According to SOGGA, CrMn2Ga (Fm-3m) (remark: doubtful) has a frequency of the lowest Γ-point optical mode (negative values denote imaginary frequencies) of 148.2 cm⁻¹. At the DFT (r2SCAN) level, CoAs2O6 (P-31m) (remark: not the ground state) shows an a-axis length of 4.787 Å, a unit-cell parameter c of 4.477 Å, a D_calc of 5.697 g/cc and an average distance from each atom to its closest neighbor of 1.865 Å. In the lab, it shows a = 4.777, c = 4.497 Å (neutron powder diffraction).